Computed values

RPBE gives PtPd2Ni3Si3 (Amm2) (remark: doubtful: it includes the strain energy of another functional's geometry) a formation energy from the elements of -0.60 eV atom⁻¹.
PBEsol gives Ti3W2Al11 (P4mm) (-2.4% uniaxial strain along [110]) a unit-cell parameter a of 3.797 Å, a cell parameter along the c axis of 16.59 Å, a mass density of 5.612 g/cm^3, an average nearest-neighbor distance ⟨d<sub>NN</sub>⟩ of 2.652 Å, a minimum first-shell distance around Al of 2.651 Å and a longest Al–neighbour distance in the first coordination sphere of 2.874 Å.
PBE+D3(BJ) gives Hf<sub>2</sub>ZrS<sub>6</sub> (C2/m) (remark: without LO-TO splitting) a highest-frequency Γ mode without LO–TO splitting of 329 cm^-1.
PBE predicts that Sr2RuSnO6 (strontium ruthenium tin oxide) (I4/m, no. 87) (ε_[110] = +0.75%, uniaxial) (remark: not the ground state) has a mean atomic volume of 13.2 Å³/atom.
Stillinger-Weber (force field) gives ordered Cd<sub>0.75</sub>Zn<sub>0.25</sub>Se (Pm) (+1.6% uniaxial strain along [100]) a mean atomic volume of 26.6 Å³/atom.
PBEsol predicts that Sc3InN4 (C2/m) has an average electron effective mass of 0.48 mₑ.
PET-OMAD-S (machine-learned potential) gives SnGe4SiN8 (R3m) a VRH shear modulus G of 156.2 GPa, a Hill-averaged Young's modulus of 382.6 GPa, a c<sub>11</sub> of 480.8 GPa, a c<sub>12</sub> of 141.3 GPa, a c<sub>13</sub> of 71.05 GPa and a c<sub>33</sub> of 555.7 GPa.
WC predicts that body-centered cubic Ta has an average DOS within approximately ±0.2 eV of the Fermi level of 1.311 states/eV per atom and a mean Fermi velocity ⟨v<sub>F</sub>⟩ of 6.117 10⁵ m/s.
GFN1-xTB (tight binding) predicts that TiMoS<sub>3</sub>Se (P3m1) (-0.75% biaxial strain in the (0001) plane) (remark: doubtful: it relaxed to a cell whose proportions differ from the given one's by over 8%) has an average DOS within approximately ±0.4 eV of the Fermi level of 0.480 states/eV per atom, a ΔE vs. the undeformed cell of 1.037 meV per atom and an average of the two in-plane principal stresses (tension taken as positive) of -1.294 GPa.
PET-MAD-S 1.6 (machine-learned potential) gives HfZr<sub>2</sub>Ta<sub>2</sub>N<sub>5</sub> (R-3m) a B<sub>0</sub> of 241 GPa.
GFN1-xTB (tight binding) predicts that rutile TiO2 (P42/mnm) (-0.75% biaxial strain in the (100) plane) has a calculated band gap of 1.48 eV. As measured, unstrained TiO2 (rutile, P42/mnm) has a band gap of 3.0 eV.
PBE gives Mg3ZnO4 (P4/mmm) a VRH shear modulus G of 102.8 GPa, a Hill-averaged Young's modulus of 252.7 GPa and an energy relative to the Cmmm phase of 1.14 meV per atom.
PBEsol gives PtNiSi2 (Pmc21) (-2.4% uniaxial strain along [010]) a mean atomic volume of 13.2 Å³/atom.
PET-OMAD-S (machine-learned potential) predicts that zinc-blende InSb (F-43m) has a VRH shear modulus G of 23.43 GPa, a Hill-averaged Young's modulus of 60.56 GPa, a c<sub>11</sub> of 69.50 GPa, a c<sub>12</sub> of 38.18 GPa, a c<sub>44</sub> of 30.70 GPa and a Poisson's ratio ν<sub>H</sub> in the Hill approximation of 0.292. In experiments on InSb (F-43m), the shear modulus is 24.2 GPa (zincblende, isotropic polycrystal average), the Young's modulus is 61.9 GPa (zincblende, isotropic polycrystal average), the C11 is 68.47 GPa (zincblende, 298 K), the C12 is 36.7 GPa (zincblende, 298 K), the C44 is 30.2 GPa (cubic, single crystal, 298 K) and the Poisson's ratio is 0.298 (isotropic average of measured elastic constants).
rev-vdW-DF2 predicts that a two-dimensional crystal of ordered GeS0.25Se0.25Te0.5 (+1.6% equibiaxial in-plane strain) has a conduction band minimum below the vacuum level of 3.94 eV.
PBEsol predicts that ordered Mg<sub>0.6</sub>Zn<sub>0.4</sub>O (C2/m) (-3% uniaxial strain along [001]) (remark: doubtful) has a hole eff. mass (directional harmonic avg.) of 0.949 mₑ.
r2SCAN gives AlSb (F-43m) (+2% biaxial strain in the (001) plane) a hole eff. mass (directional harmonic avg.) of 0.186 mₑ, a ΔE vs. the undeformed cell of 6.192 meV per atom and an average of the two in-plane principal stresses (tension taken as positive) of 1.659 GPa. When unstrained AlSb (F-43m) is measured, the hole mass is 0.39 m_e.
PBE predicts that Mo3P (I-42m) (+0.5% biaxial strain in the (001) plane) has a relative change in the (001) interplanar spacing of -0.436 %.
MS2 predicts that zinc-blende AlP (F-43m) has a mean atomic volume of 20.4 Å³/atom.
PET-OMAD-S (machine-learned potential) gives CaPbCl<sub>4</sub> (P4/nmm) (remark: doubtful: it includes the strain energy of another functional's geometry) a formation energy from the elements of -1.60 eV atom⁻¹.
PBEsol gives ordered Hf<sub>0.5</sub>Ti<sub>0.5</sub>O<sub>2</sub> (P4/nbm) (-0.8% biaxial strain in the (001) plane) a calculated band gap of 2.97 eV. As measured, Hf0.5Ti0.5O2 (orthorhombic, Pbcn) has an optical gap of 3.42 eV (film, annealed, indirect allowed transition, XPS Hf:Ti 0.38:0.62, optical absorption).
r2SCAN+D3(BJ) predicts that a freestanding sheet of ordered Cd<sub>0.5</sub>Zn<sub>0.5</sub>Cl<sub>2</sub> has a VBM depth below vacuum of 8.16 eV.
rev-vdW-DF2 predicts that ZrPdSe4 (P2/m) (+2.4% uniaxial strain along [001]) has an average DOS within approximately ±0.2 eV of the Fermi level of 0.287 states/eV per atom, a ΔE vs. the undeformed cell of 1.860 meV per atom and a longitudinal stress in uniaxial tension (+) or compression (−) of 1.208 GPa.
PBEsol predicts that Pb4SnSe5 (R-3m) has a mass density of 7.965 g/cm^3, an average nearest-neighbor distance ⟨d<sub>NN</sub>⟩ of 3.029 Å, a unit-cell parameter a of 4.293 Å, a cell parameter along the c axis of 52.61 Å and a mean distance between the selenium site and the 6 closest atoms of 3.036 Å.